DFT results

| compound | space group | functional | result | experiment |
|---|---|---|---|---|
| CsCl-type AlPd | - | HSEsol | lattice constant a 3.031 Å | a = 3.036 Å (CsCl type, high-temperature form) |
| AuBe5-type Ni5Zr | F-43m | vdW-DF3-opt2 | lattice constant a 6.653 Å | a = 6.71 Å (powder X-ray diffraction) |
| Au3Ba4Ge20 | Pm-3n | r2SCAN+D4 | lattice constant a 10.801 Å | a = 10.797 Å (clathrate type I, 298 K) |
| orthorhombic zinc monoantimonide | Pbca | revPBE+D3 | lattice constant a 6.129 Å; lattice constant b 7.642 Å; lattice constant c 7.993 Å | a = 6.205, b = 7.746, c = 8.103 Å (orthorhombic ZnSb, 300 K, powder XRD, on the paper's own axes) |
| trigonal tellurium | P3121 | vdW-DF2 | lattice constant a 4.865 Å; lattice constant c 6.052 Å | a = 4.45 Å (A8, 293 K) |
| EuTiO3 | Pm-3m | RPBE | lattice constant a 3.963 Å | a = 3.905 Å (cubic perovskite) |
| YAG (Y3Al5O12) | Ia-3d | DFT (PBE) | lattice constant a 12.109 Å | a = 12.01 Å (cubic, 300 K) |
| zincblende cadmium(II) sulfide | F-43m | HSE06 hybrid DFT | lattice constant a 5.887 Å | a = 5.83 Å (zincblende, 300 K) |